First-principles data

Compound  Space group  System  Functional  Remark  Result  experiment
ordered Hf0.5Zr0.5C  R-3m  neutral antisite Zr on the Hf sublattice, supercell of 28 atoms  DFT (PBE)  doubtful  density of states within about 0.4 eV of the Fermi energy 0.143 states/eV per atom  -
ordered Sc0.8In0.2N  R-3m  neutral N vacancy (site 2 of 3), supercell of 30 atoms  DFT (PBEsol)  -  theoretical max. energy gap near E_F 0.598 eV; theoretical electronic gap between occupied and empty levels 0.000 eV  -
MgLa2Ni2  P4/mbm  neutral Ni vacancy, 30-atom cell, from the pure elements  DFT (PBEsol)  doubtful  defect formation enthalpy ΔH_f 0.60 eV  -
Sb2SeTe2  R3m  sheet, 3 layers  DFT-LDA  -  theoretical lowest direct band-gap energy E_dir 0.169 eV  bulk Sb2SeTe2 (alloy, R-3m): band gap 0.38 eV (4.2 K, infrared transmission)
HfNi2GaAs  I4mm  -  MACE-MPA-0 (machine-learned potential)  without LO-TO splitting  maximum zone-center phonon frequency (no LO-TO splitting) 277 cm⁻¹  -
Ag2O (silver oxide)  P42/nnm  Pt replacing Ag, -0.8% (001) epitaxial strain, dopant fraction 1/16  DFT (PBE)  doubtful: it relaxed to a cell whose proportions differ from the given one's by over 8%  total spin moment m_s of the cell 0.875 μ_B; largest on-site spin moment 0.438 μ_B  -
ordered In0.25Ga0.25Al0.5P(010) surface  Cm  3.9 Å thin film  DFT (PBEsol)  -  surface energy 0.70 J m⁻²  -
ScZnInO4  R3m  -  DFT-LDA  -  directionally averaged hole effective mass (harmonic mean) 1.867 m₀  -
4H-silicon carbide  P63mc  Ga replacing Si (site 2 of 2), substituted fraction x = 1/16  PBE+D3(BJ)  doubtful: it includes the strain energy of another functional's geometry  substitution energy 2.65 eV  -
MgCd2Te3  P3m1  -  DFT (PBE)  -  V/N 35.4 Å³/atom  -
C16 Al2Cu(100) surface  -  6.0 Å thin film  PBEsol+D3(BJ)  doubtful  density of states within about 0.2 eV of the Fermi energy 0.457 states/eV per atom  -
cubic aluminum arsenide(110) surface  -  8.0 Å thin film  DFT (r2SCAN)  -  surface energy 0.85 J m⁻²  -
Cu2WP2Cl2  -  neutral P vacancy in a sheet, supercell of 28 atoms  r2SCAN+rVV10  doubtful  EA 4.02 eV  -
antifluorite rubidium sulfide(111) surface  -  9.0 Å thin film  DFT (PBE)  -  EA 1.17 eV  -
Cu2HfP2(0001) surface  P-3m1  18.3 Å thin film  DFT-LDA  doubtful: it includes the strain energy of another functional's geometry  surface energy 0.81 J m⁻²  -
CoAgSn2(010) surface  Pmn21  6.9 Å thin film  DFT (r2SCAN)  -  density of states within about 0.2 eV of the Fermi energy 0.839 states/eV per atom  -
RhCuAl4(100) surface  I422  6.0 Å thin film  DFT (r2SCAN)  -  WF 4.41 eV  -
C15 ZrMo2  Fd-3m  Nb replacing Mo, 25% Nb-doped  DFT (r2SCAN)  -  cell length a 7.661 Å; average bond length at the dopant site (6 nearest neighbors) 2.726 Å; ΔV_atom/V_atom 2.369 %  -
Pd7Se2(010) surface  P21/c  5.3 Å thin film  DFT (r2SCAN)  -  theoretical band gap 0.00 eV  -
Mg2Hf3O8  P63mc  -  DFT (r2SCAN)  -  cell length a 6.290 Å; lattice constant c 9.289 Å  -
Y3Sc4N7  R3m  -  DFT (r2SCAN)  -  theoretical max. energy gap near E_F 0.361 eV; theoretical electronic gap between occupied and empty levels 0.361 eV  -
HfTiO4  P21/m  neutral F interstitial, 24-atom cell  DFT (PBE)  -  theoretical max. energy gap near E_F 3.274 eV; theoretical electronic gap between occupied and empty levels 0.000 eV  HfTiO4 (orthorhombic, Pbcn): optical gap 3.42 eV (film, annealed, indirect allowed transition, XPS Hf:Ti 0.38:0.62, optical absorption)
Sc3Ga2Al3N8  Pm  -  DFT-LDA  doubtful: it includes the strain energy of another functional's geometry  formation enthalpy -1.57 eV per atom  -
Ga5AlN5P  R3  neutral P-on-N antisite (site 3 of 3), 24-atom cell  DFT (PBEsol)  -  average outward movement of the atoms coordinating the defect site 0.274 Å; maximum change in position of a host atom 0.279 Å  -